[DFT-PBEsol] VO (vanadium monoxide) [I-4m2, No. 119] (remark: doubtful: the average over energy may be far from the value at the Fermi level itself, and can even change the other way): N(E) within ~0.4 eV of EF = 0.672 states/eV per atom
[LAK] Li5NBr2 [Immm, No. 71], biaxially strained by -1.5% in the (001) plane: calculated band gap = 3.01 eV
[MGGAC] In2SnGeGa2Se6 [Amm2], +2.25% biaxial strain in the (001) plane, other dimensions held: N(E) within ~0.4 eV of EF = 0.354 states/eV per atom
[rVV10] C5H12Cl2N4OZn [P-1, No. 2], 1.5 GPa: minimum optical phonon frequency ω_min at the Γ point (imaginary modes negative) = 43.91 cm-1
[DFT (LDA)] AgH4C2N3S2 [P21/c, No. 14]: electron band mass = 3.30 m_0
[r2SCAN+D3(BJ)] LaAg3O4 [Pm-3n], on the lattice of LaCu3O4: N(E) within ~0.4 eV of EF = 0.288 states/eV per atom
[LDA (VWN)] NbB2 (niobium diboride) [P63/mmc, No. 194]: N(E) within ~0.4 eV of EF = 0.123 states/eV per atom
[DFT (r2SCAN)] Sc2S3 (scandium sesquisulfide) [Fddd, No. 70], biaxially strained by -1.2% in the (001) plane (remark: doubtful): electron band mass = 0.46 m_0
[DFT-PBEsol] Fe2IrCo2NiGa2 [P-4m2, No. 115]: second-order elastic constant C13 = 204.0 GPa, second-order elastic constant C33 = 257.8 GPa, second-order elastic constant C44 = 127.8 GPa, highest spin moment of any atom = 2.802 μ_B, Poisson's ratio (Hill) = 0.338, polycrystalline longitudinal sound velocity = 5.421 km s⁻¹
[r2SCAN+D3(BJ)] Hf2PtSe6 [R-3, No. 148]: second-order elastic constant C33 = 33.71 GPa, second-order elastic constant C44 = 9.41 GPa, Poisson's ratio (Hill) = 0.271
[MS0] PbZn2S3 [P3m1]: formation energy per atom = -0.59 eV per atom
[DFT-PBEsol] Zr2InN [P63/mmc], +4.5% shear strain between [0001] and [1-100]: calculated band gap = 0.00 eV
[DFT (r2SCAN)] Pt7Ge [Fm-3m, No. 225], [110] axis strained by +2%, remaining dimensions unchanged: N(E) within ~0.2 eV of EF = 1.077 states/eV per atom, energy relative to the unstrained structure = 5.203 meV per atom, σ_uniaxial (tensile > 0) = 5.407 GPa
[PET-OMat-S (machine-learned potential)] ZnAl2Se2S2 [P-4, No. 81]: G_Hill = 26.68 GPa, Young's modulus (Voigt–Reuss–Hill average) = 65.84 GPa, second-order elastic constant C11 = 62.84 GPa, second-order elastic constant C12 = 28.39 GPa, second-order elastic constant C13 = 31.12 GPa, second-order elastic constant C33 = 64.70 GPa
[vdW-DF2] Cs2TlAlCl6 [Fm-3m, No. 225]: G_Hill = 9.30 GPa, Young's modulus (Voigt–Reuss–Hill average) = 25.15 GPa, second-order elastic constant C11 = 55.76 GPa, second-order elastic constant C12 = 14.45 GPa, second-order elastic constant C44 = 5.09 GPa
[DFT-PBEsol] NaCa2Ga4 [Immm, No. 71]: V/N = 23.0 Å³/atom
[DFT (r2SCAN)] AcInOSe2 [P4/nmm, No. 129]: formation energy per atom = -2.04 eV per atom
[Stillinger-Weber (force field)] ordered HgS0.25Te0.75 [P3m1, No. 156]: bulk modulus K = 47 GPa
[DFT-PBEsol] BaRhO6I [P312, No. 149] (remark: without LO-TO splitting): highest Γ-point phonon frequency = 643 cm-1
[RPA@r2SCAN] Mg2NF [I41/amd]: formation energy per atom = -2.01 eV per atom
[DFT-PBEsol] ordered GeHgS1.5Te0.5 [Cm, No. 8]: mean distance between the mercury site and the 6 closest atoms = 2.881 angstrom
[CHGNet 0.3.0 (machine-learned potential)] Ir2Rh4Al3Ga3 [Pmmm]: V/N = 13.9 Å³/atom
[mBEEF] Y4Po3Te [Pm-3m, No. 221]: formation energy per atom = -1.09 eV per atom
[WC] ordered Ti2IrSi1.5Ge0.5 [Amm2, No. 38] (remark: doubtful: it includes the strain energy of another functional's geometry): formation energy per atom = -0.87 eV per atom
[DFT (r2SCAN)] Au2Nb2SeS5 [Cm]: N(E) within ~0.2 eV of EF = 0.036 states/eV per atom
[rVV10] SO4 [C2/c] (remark: doubtful): V/N = 14.1 Å³/atom; vs experimental value: SO4 (F-43m): volume = 17.67 Å³/atom (diffraction)
[PET-OMat-S (machine-learned potential)] Sr2NiO3Br [P4/nmm, No. 129], lattice parameters set to Sr2NiO3Cl values: G_Hill = 42.03 GPa, Young's modulus (Voigt–Reuss–Hill average) = 105.8 GPa, second-order elastic constant C11 = 145.8 GPa, second-order elastic constant C12 = 64.82 GPa, second-order elastic constant C13 = 48.41 GPa, second-order elastic constant C33 = 80.24 GPa
[PBEsol+U] AgAlS2 (silver aluminum disulfide) [R-3m, No. 166]: electron band mass = 0.39 m_0
[hybrid DFT (HSE06)] Ca2GeAs2 [Cmc21]: mass density = 4.108 g/cc, average nearest-neighbor distance ⟨dNN⟩ = 2.694 angstrom, lattice parameter a = 3.955 angstrom, b-axis length = 19.49 angstrom, unit-cell parameter c = 6.346 angstrom, average As-site bond length (first coordination sphere) = 2.524 angstrom
[DFT (r2SCAN)] RbAlSe2O8 [P-3m1, No. 164], 8 GPa: electron band mass = 0.51 m_0
[mBEEF] CuSiO3 [Pmma], -2.4% biaxial strain in the (001) plane, other dimensions held (remark: not the ground state): magnetic moment per atom = 0.20 μB per atom
[DFT (r2SCAN)] MoRuSi [Pnma, No. 62]: formation energy per atom = -0.40 eV per atom